Simulation summary

formula; space group; case; theory; remark; result; experimental value
B2 nickel monoxide; -; -; N12-SX; not the ground state; largest atomic spin magnetic moment 1.511 μ_B; NiO (Fm-3m): ordered moment = 1.94 μB (for Ni, at 2 K, by neutron diffraction, on a powder)
TaPdTe4 (tantalum palladium telluride); #8; +1% biaxial strain in the (100) plane; DFT (LDA); -; DOS within ~0.2 eV of EF 0.555 states/eV per atom; -
PuGa intermetallic; #139; -; DFT-r2SCAN; -; volume 22.2 Å³ per atom; -
Pd4Zr2HfGe2Si2; #71; -; DFT-r2SCAN; -; volume 16.5 Å³ per atom; -
YMnRh2 intermetallic; #123; -; PET-OMat-S (machine-learned potential); -; incompressibility 120 GPa; -
AgKC2N2; #166; -; DFT-r2SCAN; -; me* 0.80 m_e; -
germanium(II) selenide (GeSe); #194; -; DFT-PBEsol; -; "DOS within ~0.2 eV of EF 0.168 states/eV per atom; Fermi-surface average of vF 6.801 10⁵ m/s"; -
Cu7Fe intermetallic; #225; -; MACE-MPA-0 (machine-learned potential); not the ground state; "polycrystalline shear modulus in the Voigt-Reuss-Hill approximation 45.27 GPa; VRH Young's modulus 121.9 GPa; stiffness matrix element C11 158.7 GPa; stiffness matrix element C12 119.5 GPa; stiffness matrix element C44 78.50 GPa; Poisson's ratio (Voigt–Reuss–Hill average) 0.347"; -